Simulation summary

DFT (PBEsol) run on GeP, freestanding sheet finished: ionization potential = 5.68 eV
DFT (r2SCAN) run on hexagonal Mn₂P(10-10) surface in P-62m, 20.8 Å film (remark: doubtful) finished: work function = 4.10 eV
SevenNet-l3i5 (machine-learned potential) run on monoclinic HfZrCo₂Ni₂Si₄ in C2/m finished: formation energy = -0.80 eV/atom
DFT (PBEsol) run on rock-salt ScN(001) surface, 4.5 Å film finished: electron affinity = 2.99 eV
PBE+rVV10L run on tetragonal NaLaHfZrO₆ in I-4 finished: calculated band gap = 3.79 eV
DFT (PBE) run on trigonal ZnGeNAs in P3m1, neutral As on the Ge site (As_Ge), 36-atom cell finished: calculated gap between filled and empty levels = 0.000 eV
hybrid DFT (HSE06) run on zinc-blende ZnSe(110) surface in F-43m, 12.2 Å film finished: ionization potential = 6.34 eV [observed: ionisation energy = 6.82 eV ((110) face, photothreshold)]
DFT (LDA) run on 3R-TaS₂ finished: density of states within about 0.2 eV of the Fermi level = 0.743 states/eV per atom, mean Fermi velocity = 2.781 10⁵ m/s
DFT (LDA) run on rhombohedral TiNiSi₄ in R-3m finished: density of states within about 0.2 eV of the Fermi level = 0.325 states/eV per atom
DFT (PBE) run on monoclinic Pt₂Ni₃ in C2/m finished: magnetic moment = 0.57 μB/atom
HSEsol run on ZnS, slab cut parallel to the (110) plane, about 10 Å thick finished: calculated band gap = 3.57 eV
hybrid DFT (HSE06) run on tetragonal ordered HgSe₀.₈Te₀.₂(100) surface in I-4m2, 4.4 Å film finished: electron affinity = 3.91 eV
revPBE run on beta-Co finished: density of states within about 0.2 eV of the Fermi level = 1.122 states/eV per atom, mean Fermi velocity = 3.845 10⁵ m/s, spin polarisation near the Fermi level = -73.61 %, largest spin moment on one atom = 1.634 μB [observed: Co (cubic close-packed (fcc), nanocrystalline, Fm-3m): ordered moment = 1.8 μB (film, 21.6 nm, for Co, 300 K, SQUID magnetometry)]
PBE+D3(BJ) run on rhombohedral ordered Cd₀.₅Zn₀.₅Te in R3m finished: calculated smallest direct gap = 0.837 eV
DFT (PBE) run on ScNi2Si2 in I4/mmm, (100) surface, 5.7 Å film finished: mean distance to the nearest neighbour = 2.356 Å, distance between the film's outermost nuclei = 4.152 Å, shortest distance between two atoms = 2.210 Å
DFT (PBE) run on trigonal ordered Ga₀.₅Al₀.₅As in P3m1 (remark: doubtful: it includes the strain energy of another functional's geometry) finished: formation energy = -0.40 eV/atom
PET-OMat-S (machine-learned potential) run on ThTc2Si2 in I4/mmm, La substituting for Th, under +1.6% of biaxial strain in the (001) plane (on the ordered crystal's own axes), 1 in 5 finished: substitution energy = 0.48 eV
DFT (r2SCAN) run on AlBSb2 in R3m, Ge substituting for B, 1 in 7 finished: lattice constant a = 4.100 Å, lattice constant c = 20.33 Å, mean distance from the doped site to its 4 nearest neighbours = 2.754 Å, change in volume per atom = 3.544 %
rev-vdW-DF2 run on orthorhombic CoCrS₂Br₂ in Pmm2 finished: magnetic moment = 0.50 μB/atom
AM05 run on rhombohedral NaLiTa₂O₆ in R3 finished: formation energy = -2.69 eV/atom
DFT (PBEsol) run on monoclinic HfAl₃ in C2/m, Zr incorporated on the Hf sublattice (Zr_Hf), 1 in 8 finished: density of states within about 0.4 eV of the Fermi level = 0.271 states/eV per atom
AM05 run on InAlP2 in P-4m2, neutral P vacancy (next to 4 In), under -1% of biaxial strain in the (001) plane, 32-atom cell, from the pure elements (remark: doubtful: it includes the strain energy of another functional's geometry) finished: formation energy = 2.36 eV
DFT (PBEsol) run on La2MnGa6, (111) film, about 10 Å thick (on the ordered crystal's own axes), with Cd for the outermost Ga finished: calculated band gap = 0.00 eV
DFT (r2SCAN) run on cubic ordered Si₀.₅Sn₀.₅ in F-43m finished: shear modulus (Hill average) = 42.37 GPa, Young's modulus (Hill average) = 104.0 GPa, elastic constant C11 = 104.8 GPa, elastic constant C12 = 43.09 GPa, elastic constant C44 = 52.42 GPa, Poisson's ratio (Hill average) = 0.228
DFT (PBEsol) run on orthorhombic Hf₂TiC₃(010) surface in Immm, 6.8 Å film finished: work function = 4.18 eV
DFT (r2SCAN) run on CuAl2-type AgIn₂(101) surface, 11.1 Å film finished: surface energy = 0.53 J/m2
DFT (LDA) run on monoclinic HfZrSe₂Te₂ in P2/m, freestanding sheet, 2 layers finished: density of states within about 0.2 eV of the Fermi level = 0.203 states/eV per atom
DFT (PBEsol) run on hexagonal Fe₃Ge₂(11-20) surface in P-6m2, 3.9 Å film finished: mean distance to the nearest neighbour = 2.380 Å, distance between the film's outermost nuclei = 2.474 Å, shortest distance between two atoms = 2.345 Å
AM05 run on hexagonal LaRh₃B₂ in P6/mmm, neutral La vacancy defect (v_La), 36-atom cell, from the pure elements (remark: doubtful: it includes the strain energy of another functional's geometry) finished: formation energy = 3.31 eV
PET-MAD-S 1.6 (machine-learned potential) run on monoclinic Hf₅NbC₆(010) surface in C2/m, 14.7 Å film finished: surface energy = 3.72 J/m2
PET-OMAD-S (machine-learned potential) run on monoclinic Ga₃AlP₂As₂(010) surface in Cm, 9.8 Å film finished: surface energy = 0.77 J/m2
DFT (PBEsol) run on trigonal MgBeZn₄Se₆ in P3m1, Sb incorporated on the Zn sublattice (Sb_Zn) (site 1 of 4), 1 in 12 finished: substitution energy = 3.05 eV